Calculated properties

| Compound | Space group | Case | Method | Remark | Result | lab value |
|---|---|---|---|---|---|---|
| InGaP2 | Pmn21 | (110) surface, 7.1 Å film | PBE+D3(BJ) | doubtful: it includes the strain energy of another functional's geometry | surface energy 1.1 J/m² | - |
| ordered In0.75Ga0.25P | P-4m2, #115 | neutral Ga vacancy (VGa), biaxially strained by +1.6% in the (001) plane (ordered-cell indices), supercell of 32 atoms, chemical potentials of the pure elements | DFT (PBE) | - | formation energy 4.0 eV | - |
| ZrHfGe2O8 | C2, #5 | neutral O vacancy (VO) (site 2 of 2), vs. pure elements, 24 atoms/cell | LAK | doubtful: it includes the strain energy of another functional's geometry | formation energy 4.4 eV | - |
| PbSiAsSb | R3m, #160 | - | rev-vdW-DF2 | - | lattice constant a 4.131 Å; lattice constant c 27.26 Å; density 5.341 g/cm³; mean distance to the nearest neighbour 2.532 Å; mean spacing of the layers 9.087 Å | - |
| CrB-type BaPb | Cmcm | (001) surface, 7.2 Å film | DFT (PBEsol) | - | mean distance to the nearest neighbour 3.318 Å; distance between the film's outermost nuclei 4.836 Å; shortest distance between two atoms 3.027 Å | - |
| HfSnSe2Te2 | - | sheet | PW91 | - | calculated band gap 0.0 eV | - |
| Al2InYO6 | R32, #155 | - | DFT (PBE) | - | hole mass (harmonic mean over directions) 0.766 m_e | - |
| Al2GaN3 | P63mc, #186 | Ge-for-Al substitution (GeAl) (site 2 of 2), sublattice concentration 1/16 | DFT (PBE) | - | substitution energy 4.5 eV | - |
| MgZn2Cd3O6 | Cm | - | SevenNet-0 (machine-learned potential) | - | formation energy -1.4 eV per atom | - |
| ordered Sn0.75Ge0.25O2 | Cmmm, #65 | neutral Sn vacancy (VSn) (site 1 of 2), 48-atom host supercell | DFT (PBEsol) | - | mean outward shift of the defect site's first shell of neighbours 0.072 Å; largest shift of a host atom 0.177 Å | - |
| beta-Ta2N | - | - | PET-OMAD-S (machine-learned potential) | - | volume 13 Å³ per atom | - |
| rock-salt AlN | - | - | DFT (PBEsol) | - | lattice constant a 4.055 Å; density 4.083 g/cm³; mean distance to the nearest neighbour 2.027 Å; mean distance from Al to its 6 nearest neighbours 2.027 Å | a = 4.045 Å (powder); AlN (2H, P63mc): density 3.26 g/cm³ |
| B1 HfC | - | (001) surface, t_film = 20.7 Å | DFT-LDA | - | density of states within about 0.2 eV of the Fermi level 0.120 states/eV per atom | - |
| CrNaSe2 | - | (11-20) slab, ~8 Å thick, indexed on the ordered crystal's axes | DFT (PBE) | - | ionization energy 4.2 eV | - |
| TiMg2GeO6 | R3, #146 | Al-for-Ti substitution (AlTi), sublattice concentration 1/4 | DFT (PBEsol) | - | net spin moment of the cell 1 μB; largest spin moment on one atom 0.093 μB | - |
| Nb3As3I2Br | Cm, #8 | - | DFT (r2SCAN) | doubtful: it includes the strain energy of another functional's geometry | energy of mixing from NbAsI and NbAsBr in the Cm structure 7.723 meV/atom | - |
| Cr3S4-type Ti2FeS4 | - | (001) surface, t_film = 5.3 Å | DFT (PBE) | - | magnetic moment 0.4 μB per atom | - |
| D023-Ga3Zr | - | (100) surface, t_film = 8.0 Å | DFT (r2SCAN) | - | calculated band gap 0.0 eV | - |
| ordered InP0.8As0.2 | R3m, #160 | S-for-P substitution (SP) (site 1 of 4), sublattice concentration 1/16 | DFT (PBEsol) | doubtful | lattice constant c 51.25 Å | - |
| SiO2 | C2221, #20 | (110) surface, t_film = 13.0 Å | DFT (r2SCAN) | - | electron affinity 4.2 eV | SiO2 (amorphous): electron affinity 0.9 eV (298 K) |
| SrSnP | P4/nmm | (100) surface, 10.8 Å film | RPBE+D3 | - | calculated band gap 0.0 eV | bulk SrSnP (P4/nmm): band gap 0 eV (a metal, no gap) |
| MoNbSe4 | Cm, #8 | atomically thin sheet, 1 monolayer | PBE+D3(BJ) | - | cleavage energy 0.6 J/m² | - |
| bcc Nb | - | - | EAM (force field) | - | volume 18 Å³ per atom | volume 18.56 Å³/atom (diffraction) |
| InSc3Fe2S8 | R-3m, #166 | - | DFT (PBE) | - | density 3.501 g/cm³; mean distance to the nearest neighbour 2.413 Å; lattice constant a 7.442 Å; lattice constant c 18.33 Å; mean distance from In to its 6 nearest neighbours 2.649 Å; mean distance from Sc to its 6 nearest neighbours 2.591 Å | - |
| CdI2-type HfS2 | - | atomically thin sheet, 2-layer | SevenNet-0+D3(BJ) (machine-learned potential) | - | cleavage energy 0.4 J/m² | - |
| ZnSe | - | (110) slab, about 12 Å thick, with tellurium in place of the outermost selenium | DFT (PBE) | - | electron affinity 3.8 eV | - |
| AlB2-type MoB2 | - | S-for-B substitution (SB), sublattice concentration 1/16 | DFT (PBEsol) | - | density of states within about 0.4 eV of the Fermi level 0.344 states/eV per atom | - |
| MoTaS3Se | P3m1, #156 | As-for-S substitution (AsS) (site 3 of 3), 16.7% As-doped | rev-vdW-DF2 | doubtful: the average over energy may be far from the value at the Fermi level itself, and can even change the other way | density of states within about 0.4 eV of the Fermi level 0.391 states/eV per atom | - |
| Zn9Te8Cl | Cm, #8 | middle dopant–dopant configuration | DFT (PBEsol) | doubtful | interaction energy of the pair (negative for attraction) 0.118 eV | - |
| BiSb3S2Te4 | Cm, #8 | neutral Te vacancy (VTe) (site 4 of 4), 30-atom host supercell | PBE+D3(BJ) | - | mean outward shift of the defect site's first shell of neighbours -0.176 Å; largest shift of a host atom 0.413 Å | - |
| Sn3GeS4Se4 | - | atomically thin sheet | DFT (r2SCAN) | doubtful | electron affinity 5.6 eV | - |
| Ta2Ga3 | P4/m | (100) surface, 16.0 Å film | DFT (PBE) | - | calculated band gap 0.0 eV | - |